Calculated properties

| formula | symmetry | system | method | volume [Å³/atom] | measured |
|---|---|---|---|---|---|
| Ag16 Ge1 Se32 Si7 Zn8 | I-4, No. 82 | - | r2SCANh | 24 | - |
| Ca2 Se4 Si1 | Pnma, No. 62 | - | r2SCAN+rVV10 | 28 | - |
| Fe3 Ga3 Mn2 | Cmmm, No. 65 | - | r2SCAN | 13 | - |
| Ge16 O56 Ti1 Y15 | Cm, No. 8 | - | r2SCAN | 11 | - |
| CaZnSiO4·H2O | Cc, No. 9 | - | r2SCAN | 11 | volume = 10.56 Å³/atom (diffraction) |
| As1 Sb3 Sn2 Zn2 | C2, No. 5 | - | r2SCAN | 30 | - |
| O32 Pb7 Ti9 | Fmm2, No. 42 | non-spin-polarized | HSE06 | 12 | - |
| La1 N3 O3 Sr1 Ta2 | P1, No. 1 | - | r2SCAN | 13 | - |
| Al2 O1 Ti3 | P4132, No. 213 | - | r2SCAN+rVV10 | 14 | - |
| B1 C4 N4 Tl1 | I41/a, No. 88 | - | r2SCAN | 18 | - |
| Al1 In1 Sb2 | P-4m2, No. 115 | - | r2SCAN | 32 | - |
| LaBiO3 | R3c | - | B3LYP | 20 | - |
| Al2 Mg3 | P4132, No. 213 | - | r2SCAN | 20 | - |
| MnPt2Al4 | R-3m | - | r2SCAN+rVV10 | 15 | - |
| In3 K1 Mg1 | I-4m2, No. 119 | - | r2SCAN | 29 | - |
| Ba2HgO3 | R-3m | - | r2SCAN | 23 | - |
| Si1 W2 | Fddd, No. 70 | - | r2SCAN | 14 | - |
| N5 Na3 W2 | I41, No. 80 | - | r2SCAN | 16 | - |
| Ba1 Nb7 O9 | P4/mmm, No. 123 | - | PBEsol | 13 | volume = 12.86 Å³/atom (diffraction) |
| CaBiO3 | P21/c | - | r2SCAN+rVV10 | 14 | - |
| Ge1 Mo16 O64 Zr7 | C2/m, No. 12 | - | rev-vdW-DF2 | 16 | - |
| Zn5Te4Se | P3m1 | - | r2SCAN+rVV10 | 27 | - |
| wurtz-kesterite Li2ZnSnS4 | - | - | HSE06 | 22 | - |
| ilmenite-type ZnTiO3 | R-3 | - | r2SCAN | 10 | - |
| Zr39C26H | R3, No. 146 | non-spin-polarized | r2SCAN | 16 | - |
| Cs2 Ga1 Na1 P2 | Ibam, No. 72 | - | r2SCAN+rVV10 | 29 | - |
| Sb1 Te2 Tl1 | R-3m, No. 166 | - | HSE06 | 34 | volume = 32.93 Å³/atom (diffraction) |
| Ni1 Sn1 | Pmmn, No. 59 | - | r2SCAN | 17 | Ni1 Sn1 (P63/mmc): volume = 18.18 Å³/atom (diffraction) |
| Ge2 Lu1 Ni2 | I4/mmm, No. 139 | - | r2SCAN | 15 | - |
| pyrochlore Sm2Zr2O7 | - | - | r2SCAN | 14 | - |
| S3 Sb1 Sc1 | P21/m, No. 11 | - | r2SCAN+rVV10 | 26 | - |
| Nb2 O5 | Cmcm, No. 63 | - | HSE06 | 14 | Nb2 O5 (C2/c): volume = 11.91 Å³/atom (diffraction) |